crystal	space group	system	experiment	method	result
monoclinic Ag2CoAu9	C2/m, monoclinic	-	-	HISS	theoretical energy gap 0.0 eV
tetragonal calcium orthogermanate	I4/mmm, tetragonal	at p = 16 GPa	-	GLLB-SC	electron effective mass 0.51 m_e
hexagonal Mn3Sn	P63/mmc	-	-	DFT (PBEsol)	electronic DOS in a window of about ±0.2 eV centered on the Fermi energy 1.051 states/eV per atom; spin polarisation in the vicinity of the Fermi level 25.17 %; GH 78.16 GPa; modulus of elasticity (Hill average) 203.7 GPa; C11 277.5 GPa; C12 129.8 GPa
orthorhombic Ca3MgS4	Cmmm, orthorhombic	-	-	MACE-MPA-0 (machine-learned potential)	volume per atom 22 Å³/atom
tetragonal Mg3Cd2ZnTe6	P-4m2, tetragonal	under uniaxial strain of +1% in the [001] direction	-	hybrid DFT (HSE06)	length of lattice vector a 4.532 Å; lattice constant c 19.55 Å; mass density 4.667 g cm⁻³; ⟨dNN⟩ 2.776 Å; minimum distance from Zn to its nearest neighbors 2.703 Å; longest center-to-vertex distance in the Zn coordination polyhedron 2.703 Å
orthorhombic Ca3VN3	Cmcm, orthorhombic	-	-	hybrid DFT (HSE06)	theoretical energy gap 2.0 eV
orthorhombic C4H10N2O4	P2_12_12_1, orthorhombic	at p = 4 GPa	C4H10N2O4 (P212121) at ambient pressure: volume 8.11 Å³/atom (diffraction)	HSE06+D3(BJ)	volume per atom 7 Å³/atom
Al5N3As2	I4/mmm	-	-	DFT (PBEsol)	formation enthalpy -0.3 eV atom⁻¹
CaCrRh2	P4/mmm	-	-	PBEsol+DMFT	largest long-lived d-shell local moment in the paramagnetic state 2.801 Bohr magnetons; maximum instantaneous local moment of a d shell 3.236 Bohr magnetons
cubic NpCo2	Fd-3m, cubic	-	ordered moment 0.5 μB (Laves phase, polycrystal, for Np, 5 K, field-induced ferromagnetic state above 25 kOe, neutron diffraction)	PBEsol+SOC	electronic DOS in a window of about ±0.2 eV centered on the Fermi energy 2.063 states/eV per atom; max. atomic spin moment ms 2.022 Bohr magnetons; largest magnitude of the atomic orbital moment μL 1.423 Bohr magnetons
rhombohedral AgYPo2	R-3m, rhombohedral	-	-	TM	mh* (harmonic average over directions) 0.173 m_e
triclinic Al4B2N2As3P	P1, triclinic	at p = 5 GPa	-	r²SCAN+D3(BJ)	theoretical energy gap 0.4 eV